DFT results

[HSE06] monoclinic (P21/c) ZrO2 with Co on 6.25% of the cation sites and compensating vacancies on 3.12% of the O sites, stress-free, one quasi-random Zr30Co2O62 cell (remark: not checked against measurements): theoretical band gap (counting any defect levels) = 4.48 eV
[r2SCAN+rVV10 with PBEsol's Born charges and ε∞] perovskite SrTiO3 with 1 Ge for Ti in 4 formula units, stress-free, space group P4/m, pseudocubic axes a ≤ b ≤ c, single domain at 0 K and fixed strain (remark: this method missed its lab check; omits the quantum motion that keeps real SrTiO3 non-polar): mean static permittivity = 142, static permittivity along a = 159, static permittivity along b = 159, static permittivity along c = 109
[r²SCAN] amorphous 3:1:2 indium-gallium-zinc oxide, O atom (bonded to 3 In and 1 Ga at 1.88 to 2.29 Å), melt-quench model no. 5, without defects (remark: such values missed their lab check; a learned potential made the glass): quadrupole coupling C_Q of ¹⁷O = 1.80 MHz, field-gradient asymmetry η = 0.54
[rev-vdW-DF2] reaction 4 CuAl2(s) + AlH3(N(CH3)3)(g) → Al4C3(s) + 4 CuAl(s) + AlN(s) + 6 H2(g) (remark: this method missed its lab check, putting depositions too far uphill): electronic reaction energy = -2.93 eV, reaction free energy with each gas at 1 bar (200 °C) = -6.32 eV, reaction free energy with each gas at 1 bar (300 °C) = -6.81 eV, reaction free energy with each gas at 1 bar (400 °C) = -7.31 eV
[PW6B95-D3(BJ)//ωB97X-D3(BJ)] gas-phase adduct of Ga(CH₃)₃ with CH₃OH preceding protonolysis to Ga(CH₃O)(CH₃)₂ and CH₄, singlet state (remark: not checked against measurements): enthalpy at 298 K relative to the separated reactants = -44.4 kJ/mol
[r2SCAN on r2SCAN+rVV10 geometries] hydroxylated (1̄11) surface of monoclinic HfO₂ with 2.3 terminal and 2.3 bridging OH groups per nm², F atom (bonded to Hf of the surface; accepting an H bond from O) of reacted XeF2 (split into Xe (on Hf) and 2 × F (on Hf)), surface concentration Γ = 0.76 nm⁻² (remark: other products may be lower): Bader charge of F (ground state) = -0.74 e, Bader charge of F (with the core hole, counting its charge) = 0.01 e, adsorbate's gain of Bader electrons with the core hole (which overstates the charge transfer) = 0.23
[LAK on r2SCAN geometries] amorphous form of InGaZnO₄, Zn atom (bonded to 5 O; 2.66 Å from the defect) at interstitial H (charge +1; as a hydroxyl; nearest metals Ga at 2.5 Å, Zn at 2.6 Å, Zn at 2.7 Å, In at 2.7 Å and Zn at 3.1 Å) (remark: such values missed their lab check; a learned potential made the glass): quadrupole coupling C_Q of ⁶⁷Zn = 13.9 MHz
[a collision-limit estimate on ωB97M(2)//PBE0-D3(BJ)] gas-phase reaction TiCl3(dmae) → TiCl3 + dmae, dmae: 2-dimethylaminoethoxo (remark: not checked against measurements): log10 of an upper bound on the high-pressure rate constant in s⁻¹ (200 °C) = -28.4, log10 of an upper bound on the high-pressure rate constant in s⁻¹ (300 °C) = -19.8, log10 of an upper bound on the high-pressure rate constant in s⁻¹ (400 °C) = -13.9
[PBE0-D3(BJ)/SMD//B3LYP-D4] hydrolytic cleavage by H₃O⁺(aq) of the Si–O bond in Si(OH)F₂-OH, 3 extra explicit H2O, [etchant] = 1 M, associative pathway (remark: this method missed its lab check; the change with temperature is unreliable; probably too high, as the hydronium must stay beside the bond): log10 of the Eyring rate per bond in s⁻¹ (80 °C, 1 mol/L of etchant) = 2.2, log10 of the Eyring rate per bond in s⁻¹ (160 °C, 1 mol/L of etchant) = 2.5
[r²SCAN] cubic aluminum in Fm3̄m, No. 225, (111)[112̄] shear with a fixed superimposed hydrostatic pressure of 8 GPa, other stresses relaxed to their hydrostatic values, stress and strain in excess of the hydrostatic preload (remark: past the first instability in r2SCAN): distance between the Al-Al neighbours that the load stretches most (at 17.5% shear strain) = 3.018 Å, distance between the Al-Al neighbours that the load stretches most (at 21% shear strain) = 3.079 Å, distance between the Al-Al neighbours that the load stretches most (at 24.5% shear strain) = 3.137 Å
[HSE06-D3(BJ)//r2SCAN+rVV10] β-phase Si₃N₄(0001) covered by 6.0 OH and 6.0 NH per nm², reaction O-H* + MoCl5 → O-MoCl4* + HCl at a full inhibitor layer of (dimethylamino)trimethylsilane (bound by SiMe3(NMe2) + H* → SiC3H9* + C2H7N; 2.0 per nm²), 1.50 nm² supercell (remark: not checked against measurements; from a constrained structure, not a true saddle; the slab has a lower form): transition-state energy (relative to the separated reactants) = 1.37 eV, activation barrier (from the adsorbed state) = 1.95 eV, shift of the transition-state energy by the inhibitor (inhibited less uninhibited surface, each at its best site) = 1.35 eV
[ωB97X-D3(BJ)] gaseous CoH⁺, quartet, cation of: cobalt monohydride: zero-point energy = 0.119 eV, harmonic wavenumber = 1927 cm-1
[r2SCAN + T-matrix and Boltzmann transport] wurtzite InN in P63mc, vacancy on N's site, charge +3, no free-carrier scattering, 1e20 defects/cm³, averaged over directions (remark: this method missed its lab check on dopants that give free carriers; the defect's scattering is probably a little low; a lower structure may have been missed; this charge state may not be the stable one): reduction of the lattice thermal conductivity at 300 K = 66 %, added thermal resistivity at 300 K = 17 m K/kW
[r²SCAN] cubic PtSbS in P2₁3, No. 198: lattice constant a = 6.245 Å [experimental value: a = 6.174 Å (ullmannite-type cubic, 300 K, powder X-ray diffraction)]
[r2SCAN+rVV10] polar orthorhombic (Pca2_1) Hf₀.₅Zr₀.₅O₂, La on 12.5% of cation sites, Ti on 6.25% of cation sites, compensating O vacancies on 3.12% of O sites, zero stress, single Hf₁₃Zr₁₃La₄Ti₂O₆₂ SQS, homogeneous polarization switching via Pbcm, O ions crossing the cation planes (remark: includes an atom's hop to another site): volume per cation site (at the transition state) = 34.34 Å³, theoretical band gap (at the transition state) = 3.17 eV
[ωB97X-D3(BJ)] gaseous MoCp(CO)3, name: tricarbonyl(cyclopentadienyl)molybdenum: lowest Hirshfeld spin population on one carbonyl ligand = 0.03, highest Hirshfeld spin population on one carbonyl ligand = 0.14